Computed values

DFT-LDA run on rhombohedral NbSSe (space group R3m), (0001) in-plane biaxial strain of +1.6% finished: mean density of states in a window of roughly ±0.2 eV centred on E_F = 0.944 states/eV per atom, mean carrier speed at the Fermi energy = 2.214 10⁵ m/s
DFT (PBE) run on orthorhombic Nb₂TaC₃ (space group Immm), (001) in-plane biaxial strain of +1% finished: mean density of states in a window of roughly ±0.2 eV centred on E_F = 0.349 states/eV per atom, ΔE vs. the undeformed cell = 4.447 meV/atom, average in-plane stress (tensile positive) = 6.295 GPa
DFT (PBEsol) run on Cu3Sn (space group P63/mmc) finished: mean density of states in a window of roughly ±0.2 eV centred on E_F = 0.257 states/eV per atom, modulus of rigidity (Hill average) = 46.85 GPa, Young's modulus (Voigt–Reuss–Hill average) = 125.4 GPa, energy per atom referenced to the Pmmn structure = -5.14 meV/atom, ν (Hill average) = 0.339, speed of sound (longitudinal, polycrystalline) = 4.549 km/s; vs experiment: Cu3Sn (Pmmn): shear modulus 41.69 GPa (293 K, from Young's modulus and Poisson's ratio measured in compression); Cu3Sn (phase not stated): Young's modulus 141 GPa (intermetallic grain in 78Bi-14Cu-8Sn solder, nanoindentation), Poisson's ratio 0.299 (298 K)
DFT-LDA run on trigonal InB₂N₂Sb (space group P3m1), P = 1.5 GPa finished: mean density of states in a window of roughly ±0.2 eV centred on E_F = 0.126 states/eV per atom
PBE+D3(BJ) run on trigonal ZrTaS₃Te (space group P3m1), P = 0.5 GPa finished: mean density of states in a window of roughly ±0.2 eV centred on E_F = 0.526 states/eV per atom
rev-vdW-DF2 run on hexagonal MoHfN₂ (space group P-6m2) finished: mean density of states in a window of roughly ±0.2 eV centred on E_F = 0.305 states/eV per atom, mean carrier speed at the Fermi energy = 2.329 10⁵ m/s
DFT-LDA run on YNbSe2Te2 (space group P-6m2), at 6 GPa finished: mean density of states in a window of roughly ±0.2 eV centred on E_F = 0.929 states/eV per atom
DFT (PBEsol) run on WMo3N4 (space group Fmm2), +1.6% uniaxial strain along [010] finished: mean density of states in a window of roughly ±0.2 eV centred on E_F = 0.557 states/eV per atom, ΔE vs. the undeformed cell = 4.089 meV/atom, uniaxial tensile stress (negative in compression) = 8.228 GPa